First-principles data

compound; symmetry; system; functional; result; experiment
ZrSiO4; F-43m; Al_Si defect, 1-in-4 replacement; PBEsol; "a-axis length 8.325 angstrom; average bond length at the dopant site (4 nearest neighbors) 1.749 angstrom; relative change in volume per atom 2.699 %"; -
TiSn3S7Se; Cm; In_Sn defect (next to 6 S), 1-in-6 replacement; r2SCAN; "a-axis length 12.36 angstrom; unit cell dimension b 7.462 angstrom; unit-cell edge length c 7.292 angstrom; average bond length at the dopant site (6 nearest neighbors) 2.632 angstrom; relative change in volume per atom -0.078 %"; -
ZrTiInC; P-6m2; vanadium-for-Ti substitution, with 12.5% vanadium; PBEsol; "a-axis length 3.216 angstrom; unit-cell edge length c 14.44 angstrom; average bond length at the dopant site (3 nearest neighbors) 2.064 angstrom; relative change in volume per atom -0.751 %"; -
WMoSSe3; P3m1; As_Se defect (site 2 of 3), 1-in-12 replacement; PBE+D3(BJ); "a-axis length 3.256 angstrom; unit-cell edge length c 12.42 angstrom; average bond length at the dopant site (3 nearest neighbors) 2.551 angstrom; relative change in volume per atom -0.791 %"; -
Ni2GeSi; P21/m; -; PBE; "a-axis length 5.292 angstrom; unit cell dimension b 3.405 angstrom; unit-cell edge length c 5.769 angstrom; theoretical density 6.967 g cm⁻³; mean nearest-neighbor separation 2.317 angstrom; cell angle beta (conventional cell) 90.03 °"; -
gamma-CuI; F-43m; -; PBE; a-axis length 6.079 angstrom; a = 6.05 Å
W2MoSi6; C222; -; r2SCAN; "a-axis length 4.582 angstrom; unit cell dimension b 7.941 angstrom; unit-cell edge length c 6.601 angstrom"; -
CdHg3Te4; P-43m; -; r2SCAN; a-axis length 6.574 angstrom; -
NaBiF4; R-3m; -; r2SCAN; "a-axis length 4.062 angstrom; unit-cell edge length c 18.66 angstrom"; -
wurtzite InN; P6_3mc; O_N defect, with 5.56% oxygen; r2SCAN; "a-axis length 3.557 angstrom; unit-cell edge length c 5.745 angstrom; average bond length at the dopant site (4 nearest neighbors) 2.236 angstrom; relative change in volume per atom 0.592 %"; -
1T-PtSe2; P-3m1; ε_biaxial = +1.6%, strain plane (0001); PBE+D3(BJ); "a-axis length 3.832 angstrom; unit-cell edge length c 4.716 angstrom"; unstrained PtSe2 (1T, P-3m1): a = 3.728, c = 5.081 Å
chalcopyrite LiInS2; -; Sb_S defect, with 25% antimony; r2SCAN; "a-axis length 5.904 angstrom; unit-cell edge length c 11.51 angstrom; average bond length at the dopant site (4 nearest neighbors) 2.811 angstrom; relative change in volume per atom 9.799 %"; -
NbWSSe3; Pm; Cl_Se defect (site 1 of 6), with 16.7% chlorine; PBE+D3(BJ); "a-axis length 5.713 angstrom; unit cell dimension b 3.293 angstrom; unit-cell edge length c 12.49 angstrom; average bond length at the dopant site (3 nearest neighbors) 2.494 angstrom; relative change in volume per atom -1.233 %"; -
WMoSe2Te2; P3m1; Nb_W defect, 1-in-4 replacement; r2SCAN+D3(BJ); "a-axis length 3.443 angstrom; unit-cell edge length c 13.45 angstrom; average bond length at the dopant site (6 nearest neighbors) 2.662 angstrom; relative change in volume per atom 0.430 %"; -
Ti2N2ClBr; R3m; -; PBE+D3(BJ); "a-axis length 3.397 angstrom; unit-cell edge length c 27.56 angstrom; theoretical density 4.324 g cm⁻³; mean nearest-neighbor separation 2.227 angstrom; average layer-to-layer distance 9.187 angstrom"; -
HfMoP; P-62m; -; PBEsol; "a-axis length 6.858 angstrom; unit-cell edge length c 3.378 angstrom; theoretical density 11.06 g cm⁻³; mean nearest-neighbor separation 2.550 angstrom; minimum atomic pair distance r_min 2.422 angstrom"; -
tetragonal WSi2; -; Mo_W defect, biaxial ε_∥ = -3.6% on (001), doping level 1/9; PBEsol; "a-axis length 3.089 angstrom; unit-cell edge length c 7.954 angstrom; average bond length at the dopant site (10 nearest neighbors) 2.571 angstrom; relative change in volume per atom -0.027 %"; -
HfZrAs3Se; Cmm2; Si_As defect (5-fold site), +3% biaxial strain in the (110) plane (indexed on the ordered cell), 1 in 12; LDA; "a-axis length 5.190 angstrom; unit cell dimension b 5.436 angstrom; unit-cell edge length c 8.144 angstrom; average bond length at the dopant site (5 nearest neighbors) 2.830 angstrom; relative change in volume per atom -0.215 %"; -
Ga3AsSb2; P3m1; -; PBE; "a-axis length 4.291 angstrom; unit-cell edge length c 10.51 angstrom"; -
PdTa2S2Se4; Cm; -; PBE+D3(BJ); "a-axis length 12.12 angstrom; unit cell dimension b 3.311 angstrom; unit-cell edge length c 10.09 angstrom; theoretical density 7.670 g cm⁻³; mean nearest-neighbor separation 2.475 angstrom; cell angle beta (conventional cell) 114.9 °"; -
PbSnSSe; R3m; Sb_Pb defect, 1-in-7 replacement; PBEsol; "a-axis length 4.176 angstrom; unit-cell edge length c 20.52 angstrom; average bond length at the dopant site (6 nearest neighbors) 2.858 angstrom; relative change in volume per atom -0.623 %"; -
CuSnF6; P-1; Pb substituting for Sn, 1 in 4; PBEsol; "a-axis length 5.158 angstrom; unit cell dimension b 5.222 angstrom; unit-cell edge length c 5.452 angstrom; average bond length at the dopant site (6 nearest neighbors) 2.111 angstrom; relative change in volume per atom 1.714 %"; -
SnSb2Se2Te2; R3m; -; rev-vdW-DF2; "a-axis length 4.228 angstrom; unit-cell edge length c 40.69 angstrom"; -
MnPd2; Pnma; Co_Mn defect, 1-in-8 replacement; PBEsol; "a-axis length 5.390 angstrom; unit cell dimension b 3.908 angstrom; unit-cell edge length c 8.033 angstrom; average bond length at the dopant site (12 nearest neighbors) 2.696 angstrom; relative change in volume per atom -0.789 %"; -